{"compound": "Sb2 Se1 Te2", "system": "isolated sheet, biaxial in-plane strain ε = +0.5%", "method": "WC", "remark": "doubtful", "EA [eV]": 4.19}
{"compound": "KI (potassium iodide)", "space_group": "Fm3̄m", "method": "GW (G0W0@LDA)", "calculated minimum direct band gap [eV]": 6.042, "measured": "band gap = 6.2 eV (rocksalt)"}
{"compound": "V2CP", "space_group": "P4/mmm", "method": "DFT-PBEsol", "D(E) averaged from about 0.2 eV below to about 0.2 eV above EF [states/eV per atom]": 0.751, "average electron speed at the Fermi level [10⁵ m/s]": 4.190}
{"compound": "W₂MoReS₈ (tungsten molybdenum rhenium sulfide)", "space_group": "P6̄m2", "system": "[11̄00]–[112̄0] shear strain: +4.5%", "method": "GFN1-xTB (tight binding)", "D(E) averaged from about 0.4 eV below to about 0.4 eV above EF [states/eV per atom]": 0.220, "strain energy per atom [meV per atom]": 5.003, "shearing stress [GPa]": 2.129}
{"compound": "P2 Si1 Zn1", "space_group": "I4̄2d", "system": "lattice fixed to that of ZnGeP₂", "method": "DFT-PBE", "Debye temperature from elastic constants [K]": 482.2, "measured": "unstrained P2 Si1 Zn1 (I-42d): Debye temperature = 445.2 K (calorimetric, extrapolated to 0 K)"}
{"compound": "LaCrCo₄ intermetallic", "space_group": "Immm", "method": "DFT-PBE", "cell length a [Å]": 5.128, "b lattice parameter [Å]": 7.795, "lattice parameter c [Å]": 8.891}
{"compound": "CsMnCrF₆ (cesium manganese chromium fluoride)", "space_group": "Imma", "method": "PBE+U", "average volume per atom [A^3/atom]": 17.2}
{"compound": "rutile FeF₂", "space_group": "P4₂/mnm", "system": "[110]–[001] shear strain: +2.25%", "method": "DFT-PBE", "average nearest-neighbor distance [Å]": 1.995, "minimum first-shell coordination distance d_min of F [Å]": 1.995, "distance from fluorine to the furthest atom in its first coordination sphere [Å]": 2.166}
{"compound": "Zr2PtCu", "space_group": "P4/mmm", "method": "DFT-PBEsol", "cell length a [Å]": 3.311, "lattice parameter c [Å]": 6.379, "density ρ [g/cm³]": 10.48, "average nearest-neighbor distance [Å]": 2.823}
{"compound": "TiMoN (titanium molybdenum nitride)", "space_group": "Fdd2", "method": "DFT-PBEsol", "calculated E_gap [eV]": 0.00}
{"compound": "SrTiO3", "space_group": "Amm2", "method": "DFT-PBE", "remark": "doubtful: it includes the strain energy of another functional's geometry", "total energy with respect to the R3m structure [meV per atom]": 0.09}
{"compound": "N8 Pb1 Si5", "space_group": "R3̄m", "system": "+3% (0001) biaxial strain", "method": "GFN1-xTB (tight binding)", "average volume per atom [A^3/atom]": 10.2}